Computed values

We ran BEEF-vdW on φ-AgIn2 (I4/mcm, No. 140) and found that its min. optical phonon freq. at Γ (imag. as negative) is 39.17 cm^-1.
We ran WC on AgGa2S3I (Cm, No. 8) (remark: doubtful: it includes the strain energy of another functional's geometry) and found that its formation energy is -0.56 eV atom⁻¹.
When MgVO3 (Cmcm, No. 63) (-0.8% biaxial strain parallel to (100)) is calculated with DFT-r2SCAN, the maximum local spin moment is 0.786 μB, the strain energy is 1.560 meV per atom and the ⟨σ∥⟩ (tension positive) is -2.273 GPa.
We ran DFT-r2SCAN on Sc2HfInC (P4/mmm, No. 123) and found that its ρph(300 K) in the ab plane is 26.82 μΩ·cm, its phonon contribution to the c-axis resistivity at 300 K is 20.64 μΩ·cm, its electron-phonon mass enhancement parameter λ is 0.195 and its electronic MFP λe (T = 300 K) is 9.150 nm.
When In3Ga2Al2N7 (I-4m2, No. 119) is calculated with DFT (LDA) (remark: doubtful: it includes the strain energy of another functional's geometry), the formation energy is -0.75 eV atom⁻¹.
When Mg2SCl2 (R-3m) is calculated with DFT (LDA), the formation energy is -2.08 eV atom⁻¹.
When Mg4IrCu (I422, No. 97) (under 2.5 GPa) is calculated with DFT-r2SCAN, the density of states N(E) averaged over approximately EF ± 0.2 eV is 0.201 states/eV per atom.
When Cs2RbTlCl4 (I4/mmm, No. 139) (+1% axial strain in the [001] direction) is calculated with DFT-HSE06, the mean atomic volume is 40.1 Å³ per atom.
When cubic perovskite BaSiO3 is calculated with DFT-HSE06, the formation energy is -2.56 eV atom⁻¹. As measured, BaSiO3 (P212121) has a formation enthalpy of -1623 kJ/mol (tabulated standard value).
We ran DFT-HSE06 on MgGeZn2O4 (Pmm2) and found that its calculated minimum direct band gap is 3.425 eV.
When Cu3In4 (R-3m, No. 166) is calculated with OFR2, the density of states N(E) averaged over approximately EF ± 0.2 eV is 0.327 states/eV per atom.
When HfRh2Zn (I4/mmm, No. 139) (lattice fixed to that of TaRh2Zn) is calculated with DFT-HSE06, the min. optical phonon freq. at Γ (imag. as negative) is 147.6 cm^-1.